Formula	Space group	Case	Functional	Remark	Result	observed
TiO2	P42/nmc	at 2 GPa	PET-MAD-S 1.6 (machine-learned potential)	without LO-TO splitting	maximum zone-center phonon frequency (no LO-TO splitting) 673 cm⁻¹	TiO2 (rutile, P42/mnm) at ambient pressure: highest zone-centre phonon = 826 cm⁻¹ (single crystal, B2g mode)
rhombohedral CdPb₃S₄	No. 166	(0001) plane strained biaxially by +3%	SevenNet-0 (machine-learned potential)	-	V/N 26.0 Å3/atom	-
trigonal Co₂PCl	No. 156	-	PET-OMat-S (machine-learned potential)	-	lowest optical phonon frequency at Γ (imaginary shown as negative) 48.09 cm⁻¹	-
tetragonal InLiSe₂	No. 115	-	optB88-vdW	-	θD from the mean sound velocity 204.7 K	InLiSe2 (Pna21): Debye temperature = 265 K (calorimetric, adiabatic microcalorimetry from 2 K)
zinc-blende BN	-	+2% equibiaxial strain in (001), other strain components zero	GW (G0W0@LDA)	-	calculated minimum direct band gap 10.53 eV	BN (hexagonal layered, P63/mmc): smallest direct gap = 6.36 eV (film, 300 K, photocurrent excitation spectroscopy)
tetragonal TaRhO₄	No. 109	-	HSE06@PBE	-	calculated minimum direct band gap 2.662 eV	-
orthorhombic ordered Sc₀.₈Al₀.₂N	No. 71	+2.4% equibiaxial strain in (010), other strain components zero	PBEsol	-	strain-induced change in total energy 18.58 meV atom⁻¹; average in-plane stress (σxx + σyy)/2 (tensile > 0) 11.22 GPa	-
orthorhombic CoWSi	No. 62	-	PBE	-	V/N 12.7 Å3/atom	-